First-principles data

DFT-r2SCAN gives Ra2MnReO6 (space group R-3m) a D_calc of 9.02 g cm⁻³, a signed distance to the hull of all other phases (positive above) of 18 meV per atom, a cohesive energy E_c of 5.49 eV per atom and a Fermi-level density of states of 0.28 per eV per atom. DFT-PBE predicts that BaCu2TiS4 (space group Pma2) has a formation enthalpy of -1.20 eV per atom. DFT-PBE gives CuMn2InSe4 (space group P4_2/nmc) an atomic volume of 27.3 Å³ per atom. an optimally tuned hybrid (PBE-based) predicts that Cd2InTaO6 (space group P2_1/c) has a short-range HFX fraction α_SR (tuned) of 22.7 % and a Wannier function spread (tuning orbital) of 1.10 Å². DFT-r2SCAN gives LiGe (space group P4/mmm) a D_calc of 4.27 g cm⁻³, a signed distance to the hull of all other phases (positive above) of 47 meV per atom, a cohesive energy E_c of 2.98 eV per atom and a Fermi-level density of states of 0.27 per eV per atom. In experiments on LiGe (I41/a), the density is 3.75 g/cm³. DFT-PBE predicts that Cs2HgI4 (space group P2_1) has an atomic volume of 54.7 Å³ per atom. As measured, it has a volume of 50.80 Å³/atom (diffraction). DFT-PBE predicts that Lu6MoSb2 (space group P-62m) has a D_calc of 9.76 g cm⁻³, a signed distance to the hull of all other phases (positive above) of -39 meV per atom, a cohesive energy E_c of 4.59 eV per atom and a Fermi-level density of states of 0.32 per eV per atom. DFT-HSE06 predicts that RbNa(NO3)2 (space group Cm) has a calculated minimum direct band gap of 4.97 eV. DFT-HSE06 gives Na3BeCl5 (space group Fm-3m) a calculated band-gap energy of 5.62 eV. GW (G0W0 from r2SCAN) gives Na2GeO3 (space group Cmc21) (start: r²SCAN) a calculated band-gap energy of 6.33 eV. DFT-r2SCAN predicts that Nb3Cu2As4 (space group P-3m1) has a formation enthalpy of -0.36 eV per atom. r2SCAN+rVV10 predicts that Tl3SbSe3 (space group P2_13) has a shear modulus G of 10 GPa and a Young's modulus of 27 GPa. r2SCAN+rVV10 predicts that MnUO4 (space group Imma) has a D_calc of 7.89 g cm⁻³, a signed distance to the hull of all other phases (positive above) of 18 meV per atom and a cohesive energy E_c of 6.40 eV per atom. Experimentally, it has a density of 7.57 g/cm³ (X-ray density). DFT-HSE06 gives NaCd3SeI5 (space group Cm) a formation enthalpy of -0.84 eV per atom. DFT-HSE06 predicts that CsSr2ReO6 (space group P4/n) has a calculated band-gap energy of 3.09 eV. DFT-r2SCAN gives Hf2MnFe (space group P4/mmm) a magnetic moment of 0.34 μB/atom. DFT-r2SCAN predicts that ZrB6 (space group Pm-3m) (no spin) has a bulk modulus B_0 of 185 GPa. DFT-PBE gives TaV2Al3Si3 (space group C2) a shear modulus G of 85 GPa and a Young's modulus of 215 GPa. DFT-HSE06 predicts that TlBiHgF6 (space group P-6) has a formation enthalpy of -1.96 eV per atom. r2SCAN+rVV10 gives Li2BaTe2 (space group I4/mmm) an atomic volume of 28.2 Å³ per atom. DFT-r2SCAN gives BaSr2Ag2 (space group Cmmm) a D_calc of 4.55 g cm⁻³ and a cohesive energy E_c of 2.49 eV per atom. BEEF-vdW predicts that TaOsP (space group Pnma) (compare: mixture) has an E_f (BEEF-vdW) of -0.543 eV per atom, a σ(ΔE_f) over the BEEF-vdW ensemble of 0.170 eV per atom, a spread in the energy relative to the mixture of competing phases of 96 meV per atom and an ensemble probability of stability against decomposition into its competing phases of 24 %. DFT-r2SCAN predicts that BaMnRhP2 (space group P4/nmm) has a formation enthalpy of -1.07 eV per atom. r2SCAN+rVV10 predicts that Cs2CuFe(CN)6 (space group Fm-3m) has a maximum local magnetic moment of 0.75 μ_B, a net magnetization of 0.04 T, an absolute DOS spin polarization at E_F of 100 % and an E(lowest non-FM order) − E(FM) of 2 meV per magnetic atom.